Computed values

Crystal  Symmetry  measured  Functional  Mean atomic volume [Å^3/atom]
BiNa₄Sb₃Se₈  R3̄m  -  MACE-MPA-0 (machine-learned potential)  26.7
AgMo₂KC₂  P6̄m2  -  DFT-PBEsol  15.1
rutile VO2  P42/mnm  volume = 9.77 Å³/atom (diffraction)  DFT (LDA)  9.3
ordered Al₀.₅Ga₀.₅P  Cm  -  DFT-PBEsol  20.3
ordered Hf₀.₅Ti₀.₅O₂  I4₁/a  -  SevenNet-l3i5 (machine-learned potential)  10.8
PdFeSi₂  P2₁  -  MACE-MPA-0 (machine-learned potential)  12.2
Ga4AsPSb2  Pm  -  DFT-r2SCAN  24.9
ordered BiSb₀.₅As₀.₅  Pm  -  PET-OMAD-S (machine-learned potential)  30.1
Sc₆Ga₂BAl₃N₁₂  P31m  -  SevenNet-0 (machine-learned potential)  12.2
titanium monosilicide  Cmmm  -  DFT-PBE  14.6
InTi₃O₆  R3  -  SevenNet-0 (machine-learned potential)  11.5
CuAg3O2  Ibam  -  MACE-MPA-0 (machine-learned potential)  15.0
aluminium  Fm3̄m  volume = 16.60 Å³/atom (diffraction)  PBE+D3(BJ)  15.8
Si3Ge3N8  Pm  -  DFT-PBEsol  11.4
SnHf₃Ca₄O₁₂  P1̄  -  DFT (LDA)  12.1
ordered In₀.₅Ga₀.₅P₀.₂₅As₀.₇₅  Pmm2  -  DFT-PBE  25.8
ordered Sn₀.₂₅Si₀.₇₅  P4̄m2  -  GFN1-xTB (tight binding)  24.1
ordered AlP₀.₅As₀.₅  P1  -  DFT-PBE  22.1
brucite (H₂MgO₂)  -  volume = 8.20 Å³/atom (diffraction)  SevenNet-l3i5+D3(BJ) (machine-learned potential)  7.9
ordered NaAgSb₂Se₃.₅S₀.₅  Cm  -  PET-OMat-S (machine-learned potential)  25.1
Ga₃In₃LaLi  P4̄m2  -  DFT-PBEsol  21.5
ordered Na₀.₅Li₀.₅Sn₂As₂  P2/m  -  DFT-r2SCAN  25.1
MgCa  R3̄m  -  DFT-PBE  32.9
indium(II) telluride  I4/mcm  InTe (Fm-3m): volume = 29.22 Å³/atom (diffraction)  DFT-PBEsol  30.5